formula  space group  method  remark  cell volume per atom [Å³/atom]  measured
Al3InP3Sb  R3m, #160  DFT-HSE06  -  23.8  -
Sb4SeTe5  P2/m  r2SCAN+D3(BJ)  -  31.8  -
ZnLi2Si  P63/mmc, #194  DFT (LDA)  -  14.8  ZnLi2Si (P-3m1): volume = 16.06 Å³/atom (diffraction)
Sn3InNi4Cu8  I4mm, #107  DFT-r2SCAN  -  13.5  -
Al3GaN2P2  P3m1, #156  DFT-PBEsol  -  15.3  -
CuNi5Co4  Cm, #8  PET-OMat-S (machine-learned potential)  -  10.9  -
Fe2Zr4As3  Amm2, #38  DFT-HSE06  doubtful  17.6  -
Ru3VGe2  P4/mmm, #123  PET-OMat-S (machine-learned potential)  -  13.9  -
AgNa2AsS4  Pmn21, #31  DFT-PBEsol  -  24.4  -
nickel diantimonide  Pa-3, #205  DFT-PBEsol  -  20.0  NiSb2 (Pnnm): volume = 20.95 Å³/atom (diffraction)
ZnFe2Ba3O9  P-3m1, #164  DFT-r2SCAN  -  12.4  -
Ga2AlInAs3Sb  Cm  DFT-r2SCAN  -  25.7  -
PbSr3O4  Pm-3m, #221  DFT-r2SCAN  -  17.3  -
IrCaO4  P21/c, #14  DFT-r2SCAN  -  11.8  -
Cu2Zr2SiGeAs2  P-4m2, #115  SOGGA  -  15.8  -
NbTaSr3O8  R3m, #160  DFT-HSE06  -  15.9  -
SnAuPdSb  P3m1, #156  DFT-r2SCAN  -  21.8  -
Cu2AgCo3  Pm, #6  MACE-MPA-0 (machine-learned potential)  -  12.5  -
KNaPdS2  Cmc21  DFT-PBEsol  -  21.9  -
RuIr  P-6m2  SevenNet-0 (machine-learned potential)  -  14.3  -
ZnRuO4  P2/c, #13  DFT-r2SCAN  -  10.6  -
PbHfCa2O6  P21/c, #14  DFT-r2SCAN  -  13.1  -
NbSe2H  R3m, #160  DFT (LDA)  -  16.1  -
Hf3ZrS8  R-3m  HSE06+D3  -  23.3  -